{"formula": "TbMg3", "sg": "Fm-3m", "xc": "r2SCAN", "volume [Å³ per atom]": 24.4, "observed": "volume = 24.27 Å³/atom (diffraction)"}
{"formula": "(10-11) 4H-barium germanate surface", "sg": "P63/mmc", "xc": "r2SCAN", "γ_surf [J/m²]": 0.74}
{"formula": "LaP3O9", "sg": "C2221", "xc": "r2SCAN", "E_f [eV atom⁻¹]": -2.73}
{"formula": "Be2MgTe4Zn", "sg": "I-4", "xc": "HSE06", "calculated lowest direct bandgap [eV]": 2.85}
{"formula": "O6Ti2V", "sg": "C2/m", "xc": "r2SCAN+rVV10", "site magnetic moment (max.) [μB]": 0.69, "magnetization [T]": 0.00, "min(E_non-FM) − E_FM [meV per magnetic atom]": -4}
{"formula": "Mg3S2Se", "sg": "Cmcm", "xc": "r2SCAN+rVV10", "volume [Å³ per atom]": 18.5}
{"formula": "(100) Co6Mn5Si surface", "sg": "Immm", "xc": "r2SCAN", "work function [eV]": 4.47}
{"formula": "BaO", "sg": "P63/mmc", "case": "(0001) surface", "xc": "r2SCAN+rVV10", "ionisation energy [eV]": 3.16, "observed": "BaO (Fm-3m): ionisation energy = 5 eV (photoemission threshold)"}
{"formula": "F2Hf3O5", "sg": "P-1", "xc": "HSE06", "calculated energy band gap [eV]": 6.49}
{"formula": "H6K2LiY", "sg": "Fm-3m", "xc": "an estimate of Ce³⁺'s light (r2SCAN+U ΔSCF and a learned potential's force constants)", "estimated Ce³⁺ Stokes shift [eV]": 0.29, "est. emission FWHM per band (Ce³⁺ doublet, 300 K) [meV]": 320}
{"formula": "CuIrNbNi4Te2", "sg": "C2/m", "xc": "r2SCAN", "mass density [g cm⁻³]": 9.96, "E_hull (compound itself excluded from the hull) [meV per atom]": 65, "atomisation energy per atom [eV atom⁻¹]": 4.74, "Fermi-level density of states [per eV per atom]": 0.42}
{"formula": "BaMoS4", "sg": "C2/m", "xc": "HSE06", "calculated lowest direct bandgap [eV]": 1.64}
{"formula": "HfAsN", "sg": "Cmcm", "case": "(061) surface", "xc": "r2SCAN", "γ_surf [J/m²]": 0.97}
{"formula": "Ag32N15O16S8Sb", "sg": "P1", "xc": "r2SCAN", "G-modulus [GPa]": 15, "elastic modulus (E) [GPa]": 41}
{"formula": "M'-type gadolinium tantalate", "xc": "HSE06, on the structure from r2SCAN", "electronic dielectric constant": 4.17}
{"formula": "lithium zirconate", "sg": "Cmcm", "xc": "HSE06", "calculated lowest direct bandgap [eV]": 5.09, "calculated energy gap including spin-orbit interaction [eV]": 4.57, "observed": "Li2ZrO3 (C2/c): smallest direct gap = 5.5 eV (powder, UV-vis diffuse reflectance)"}
{"formula": "O4TiV", "sg": "C2/m", "xc": "r2SCAN+U", "remark": "the magnetic order is undecided", "site magnetic moment (max.) [μB]": 0.72, "magnetization [T]": 0.17, "min(E_non-FM) − E_FM [meV per magnetic atom]": 0.0}
{"formula": "tin sesquiselenide", "sg": "R-3m", "xc": "r2SCAN+rVV10", "G-modulus [GPa]": 17, "elastic modulus (E) [GPa]": 44}
{"formula": "Au14In3LiZn10", "sg": "P63/mmc", "xc": "r2SCAN", "mass density [g cm⁻³]": 13.12, "E_hull (compound itself excluded from the hull) [meV per atom]": 26, "atomisation energy per atom [eV atom⁻¹]": 2.80, "Fermi-level density of states [per eV per atom]": 0.27}
{"formula": "Ca2Pd7ZnP3", "sg": "I-4m2", "xc": "r2SCAN", "G-modulus [GPa]": 43, "elastic modulus (E) [GPa]": 116}
{"formula": "MnNi24O30Zn5", "sg": "C2/m", "xc": "r2SCAN+U", "volume [Å³ per atom]": 9.3}
{"formula": "AlLiP4", "sg": "P41", "xc": "r2SCAN", "magnetization M [Bohr magnetons per atom]": 0.00}
{"formula": "Al17As4Li17S20Se8", "sg": "P-42m", "xc": "r2SCAN", "G-modulus [GPa]": 25, "elastic modulus (E) [GPa]": 65}
{"formula": "MgMn3Mo4O16", "sg": "Cm", "xc": "r2SCAN+U", "calculated lowest direct bandgap [eV]": 2.72}